First-principles data

crystal & space group & system & theory & result & experiment \\
\hline
Sb2Te3 & Pnma, no. 62 & - & PET-MAD-S 1.6+D3(BJ) (machine-learned potential) & shear modulus (VRH average) 9.08 GPa; VRH Young's modulus 23.83 GPa; Poisson's ratio from the Hill-averaged bulk and shear moduli 0.311 & Sb2Te3 (R-3m): shear modulus = 18 GPa (polycrystal, 300 K, resonant ultrasound), Young's modulus = 45 GPa (polycrystal, 300 K, resonant ultrasound) \\
Pt3Fe & Pm-3m & on the lattice of Ni3Fe & EAM (force field) & shear modulus (VRH average) 63.08 GPa; VRH Young's modulus 183.3 GPa; stiffness matrix element C11 669.9 GPa; stiffness matrix element C12 636.8 GPa; stiffness matrix element C44 140.5 GPa; Poisson's ratio from the Hill-averaged bulk and shear moduli 0.453 & - \\
MgGeN2 & R3m, no. 160 & - & revPBE+D3(BJ) & shear modulus (VRH average) 63.33 GPa; VRH Young's modulus 163.6 GPa; stiffness matrix element C11 245.9 GPa; stiffness matrix element C12 88.81 GPa; stiffness matrix element C13 53.52 GPa; stiffness matrix element C33 297.4 GPa & - \\
K2GeBr6 & Fm-3m & - & PET-OMat-S (machine-learned potential) & shear modulus (VRH average) 4.54 GPa; VRH Young's modulus 12.06 GPa; energy per atom referenced to the P4/mnc structure 5.55 meV/atom; Poisson's ratio from the Hill-averaged bulk and shear moduli 0.328; aggregate compressional wave velocity VP 2.259 km/s; polycrystalline transverse sound velocity 1.143 km/s & - \\
TaSi5C6 & R3 & - & PET-OMAD-S (machine-learned potential) & shear modulus (VRH average) 127.0 GPa; VRH Young's modulus 315.1 GPa; stiffness matrix element C11 391.3 GPa; stiffness matrix element C12 130.1 GPa; stiffness matrix element C13 105.1 GPa; stiffness matrix element C33 360.9 GPa & - \\
α-cristobalite SiO2 & P41212, no. 92 & - & rigid-ion Morse (force field) & shear modulus (VRH average) 39.02 GPa; VRH Young's modulus 66.79 GPa; stiffness matrix element C11 61.54 GPa; stiffness matrix element C12 8.67 GPa; stiffness matrix element C13 -4.76 GPa; stiffness matrix element C33 40.92 GPa & shear modulus = 39.1 GPa (α-cristobalite, 298 K, Voigt-Reuss-Hill average), Young's modulus = 65 GPa (low cristobalite, 296 K), C11 = 59.4 GPa (single crystal, Brillouin scattering), C12 = 3.8 GPa (single crystal, Brillouin scattering), C13 = -4.4 GPa (single crystal, Brillouin scattering), C33 = 42.4 GPa (single crystal, Brillouin scattering) \\
AlSc2N3 & P-3m1 & - & r²SCAN & shear modulus (VRH average) 158.9 GPa; VRH Young's modulus 386.8 GPa; stiffness matrix element C11 457.5 GPa; stiffness matrix element C12 129.3 GPa; stiffness matrix element C13 93.39 GPa & - \\
Sr2ZrTiO6 & Amm2 & - & MACE-MPA-0 (machine-learned potential) & shear modulus (VRH average) 46.65 GPa; VRH Young's modulus 124.2 GPa; Poisson's ratio from the Hill-averaged bulk and shear moduli 0.332; aggregate compressional wave velocity VP 6.127 km/s; polycrystalline transverse sound velocity 3.075 km/s; θD^el 428.0 K & - \\
ScAlO3 & R32 & R3 order with 29% unlike pairs & SevenNet-0 (machine-learned potential) & shear modulus (VRH average) 87.85 GPa; VRH Young's modulus 229.7 GPa; frequency of the highest optical mode at Γ in the computed cell 745.1 cm⁻¹; energy relative to the ordered R3c structure 24.92 meV/atom; Poisson's ratio from the Hill-averaged bulk and shear moduli 0.307; aggregate compressional wave velocity VP 9.037 km/s & ScAlO3 (perovskite, Pnma): shear modulus = 140 GPa (isotropic aggregate value), longitudinal speed of sound = 10.08 km/s (isotropic aggregate value) \\
SnGeSi2O8 & C2, no. 5 & - & SevenNet-0 (machine-learned potential) & shear modulus (VRH average) 23.84 GPa; VRH Young's modulus 49.24 GPa & - \\
KI & Pm-3m & - & LDA & shear modulus (VRH average) 9.57 GPa; VRH Young's modulus 24.59 GPa; stiffness matrix element C11 43.16 GPa; stiffness matrix element C12 7.01 GPa; stiffness matrix element C44 6.07 GPa & KI (Fm-3m): Young's modulus = 15 GPa (polycrystal, 298 K); KI (cubic, Fm-3m): shear modulus = 6.2 GPa \\
CrWO6 & P4/mmm, no. 123 & - & MACE-MPA-0 (machine-learned potential) & shear modulus (VRH average) 86.87 GPa; VRH Young's modulus 215.0 GPa; stiffness matrix element C11 420.3 GPa; stiffness matrix element C12 28.54 GPa; stiffness matrix element C13 6.41 GPa; stiffness matrix element C33 318.5 GPa & - \\
Al3Cu & P4/mmm, no. 123 & - & EAM (force field) & shear modulus (VRH average) 61.00 GPa; VRH Young's modulus 161.2 GPa; energy per atom referenced to the C2/m structure -33.44 meV/atom; Poisson's ratio from the Hill-averaged bulk and shear moduli 0.321; aggregate compressional wave velocity VP 7.365 km/s; polycrystalline transverse sound velocity 3.781 km/s & - \\
1T-HfS2 & P-3m1, no. 164 & - & optB88-vdW & shear modulus (VRH average) 26.76 GPa; VRH Young's modulus 65.69 GPa; stiffness matrix element C11 145.7 GPa; stiffness matrix element C12 28.30 GPa; stiffness matrix element C13 10.26 GPa & - \\
Ga3PAs2 & P3m1, no. 156 & - & MACE-MPA-0 (machine-learned potential) & shear modulus (VRH average) 38.24 GPa; VRH Young's modulus 97.36 GPa; stiffness matrix element C11 128.9 GPa; stiffness matrix element C12 46.46 GPa; stiffness matrix element C13 38.76 GPa; stiffness matrix element C33 137.4 GPa & - \\
Sn2GeSiO8 & Pmmm, no. 47 & - & MACE-MPA-0 (machine-learned potential) & shear modulus (VRH average) 103.5 GPa; VRH Young's modulus 264.7 GPa; Poisson's ratio from the Hill-averaged bulk and shear moduli 0.279; aggregate compressional wave velocity VP 7.527 km/s; polycrystalline transverse sound velocity 4.165 km/s; θD^el 624.7 K & - \\